DFT results

DFT-r2SCAN predicts that NiPd3 (Pnnm) has a cell volume per atom of 14.2 Å³/atom.

DFT-r2SCAN predicts that Ti4Fe3Pd (P4/mmm) has a cell volume per atom of 14.1 Å³/atom.

DFT-r2SCAN gives Ca3RhIn3Sn2 (P-62m) a cell volume per atom of 25.1 Å³/atom.

r²SCAN+rVV10 gives FrYbS2 (R-3m) a cell volume per atom of 28.7 Å³/atom.

r²SCAN+U gives ScCrNbO6 (P-31c) a cell volume per atom of 11.1 Å³/atom.

DFT-r2SCAN gives La3Au4In7 (C2/m) a cell volume per atom of 24.4 Å³/atom.

r²SCAN+U gives LiAgCuCl4 (Imma) a cell volume per atom of 21.2 Å³/atom.

DFT-r2SCAN gives La5YGa6 (Cmmm) a cell volume per atom of 26.1 Å³/atom.

DFT-r2SCAN predicts that Pd8Ga2Te (Immm) has a cell volume per atom of 15.7 Å³/atom.

DFT-r2SCAN predicts that SrPdAuAs2 (P4/nmm) has a cell volume per atom of 20.9 Å³/atom.

DFT-r2SCAN gives Mg8Zn2Ga (C2/m) a cell volume per atom of 20.0 Å³/atom.

r²SCAN+rVV10 gives Cs3SbSe3 (P213) a cell volume per atom of 41.8 Å³/atom. Experimentally, Cs3SbSe3 (P213) has a volume of 42.44 Å³/atom (diffraction).

DFT-r2SCAN gives Sc8Co2In (C2/m) a cell volume per atom of 21.5 Å³/atom.

r²SCAN+U predicts that CeZrF7 (P21) has a cell volume per atom of 17.1 Å³/atom. When it is measured, the volume is 16.54 Å³/atom (diffraction).

r²SCAN+U gives Ni2CoO2(BO3) ludwigite a cell volume per atom of 8.9 Å³/atom.

DFT-r2SCAN predicts that BaMg3Ag2 (P6/mmm) has a cell volume per atom of 25.5 Å³/atom.

r²SCAN+rVV10 gives C4H6O2N2 (Pc) a cell volume per atom of 9.1 Å³/atom. Experiment gives it a volume of 9.60 Å³/atom (100 K, diffraction).

r²SCAN+rVV10 predicts that Pb3Pa2Se8 (C2/m) has a cell volume per atom of 31.4 Å³/atom.

DFT-r2SCAN gives La2InSi2 (Pbam) a cell volume per atom of 25.6 Å³/atom.

r²SCAN+rVV10 gives Rb2NbI5Cl (I4mm) a cell volume per atom of 39.0 Å³/atom.

DFT-r2SCAN gives La2AgAl4Si3 (P-4m2) a cell volume per atom of 19.9 Å³/atom.

r²SCAN+rVV10 gives KAg2SbSe4 (I-42m) a cell volume per atom of 27.9 Å³/atom.

DFT-r2SCAN predicts that SrPt2Al9 (I41/amd) has a cell volume per atom of 17.3 Å³/atom.

r²SCAN+rVV10 predicts that HgNp(SO4)2 (P-3m1) has a cell volume per atom of 17.1 Å³/atom.